Computed values

| Crystal | Space group | System | Theory | Result | lab value |
|---|---|---|---|---|---|
| Cu$_{3}$Zn$_{2}$ | No. 71 | - | GGA-PBE | cell parameter a 2.656 Å; lattice constant b 3.634 Å; c-axis length 13.32 Å; ρ$_{calc}$ 8.304 g/cm³; mean NN distance 2.601 Å; shortest interatomic distance d$_{min}$ 2.592 Å | - |
| BaZrO$_{3}$ | No. 166 | Bi$_{Zr}$ defect, under -2% of biaxial strain in the (111) plane, 25% Bi | GGA-PBE | cell parameter a 5.860 Å; c-axis length 7.604 Å; average nearest-neighbor distance at the 6-coordinate dopant site 2.184 Å; change in average atomic volume 2.263 % | - |
| Mo$_{4}$S$_{5}$Se$_{3}$ | No. 156 | As$_{Se}$ defect (site 2 of 3), 1 in 9 | PBE+D3(BJ) | cell parameter a 3.195 Å; c-axis length 24.50 Å; average nearest-neighbor distance at the 3-coordinate dopant site 2.533 Å; change in average atomic volume -0.648 % | - |
| Na$_{2}$SiO$_{3}$ | No. 36 | Cl$_{O}$ defect (4-fold site), 1 in 18 | DFT-LDA | cell parameter a 10.50 Å; lattice constant b 6.093 Å; c-axis length 4.930 Å; average nearest-neighbor distance at the 2-coordinate dopant site 2.264 Å; change in average atomic volume 6.818 % | - |
| ZnSiN$_{2}$ | No. 160 | - | GGA-PBEsol | cell parameter a 3.058 Å; c-axis length 15.49 Å | - |
| rock-salt LaAs | - | Sn$_{As}$ defect, 6.25% Sn | GGA-PBEsol | cell parameter a 6.130 Å; average nearest-neighbor distance at the 6-coordinate dopant site 3.160 Å; change in average atomic volume 0.985 % | - |
| KBiTe2 | R-3m | As substituting for Te, under -0.8% of biaxial strain in the (0001) plane, 1 in 14 | GGA-PBE | cell parameter a 4.560 Å; c-axis length 25.05 Å; average nearest-neighbor distance at the 6-coordinate dopant site 3.242 Å; change in average atomic volume -0.237 % | - |
| PbSnSTe | R3m | Ag substituting for Pb, 1 in 7 | GGA-PBEsol | cell parameter a 4.279 Å; c-axis length 20.90 Å; average nearest-neighbor distance at the 6-coordinate dopant site 2.957 Å; change in average atomic volume -2.748 % | - |
| MgZnO$_{2}$ | No. 8 | Fe$_{Zn}$ defect (site 2 of 4), 12.5% Fe | GGA-PBE | cell parameter a 21.67 Å; lattice constant b 3.310 Å; c-axis length 5.693 Å; average nearest-neighbor distance at the 4-coordinate dopant site 2.002 Å; change in average atomic volume 0.241 % | - |
| AgCrSe$_{2}$ | No. 160 | under +1% of biaxial strain in the (0001) plane | GGA-PBE | cell parameter a 3.792 Å; c-axis length 20.91 Å | unstrained AgCrSe2 (ordered low-temperature rhombohedral phase, R3m): a = 3.663, c = 21.154 Å (341 K, neutron powder diffraction) |
| InGaSeTe | R3m | Hg substituting for In, under -2.4% of biaxial strain in the (0001) plane (on the ordered crystal's own axes), 14.3% Hg | PBE+D3(BJ) | cell parameter a 3.962 Å; c-axis length 24.80 Å; average nearest-neighbor distance at the 4-coordinate dopant site 2.674 Å; change in average atomic volume -1.562 % | - |
| B$_{2}$NP | No. 160 | Ge$_{B}$ defect (next to 1 N), 1 in 14 | GGA-PBEsol | cell parameter a 2.935 Å; c-axis length 14.72 Å; avg. dopant–NN distance 1.875 Å; change in average atomic volume 5.028 % | - |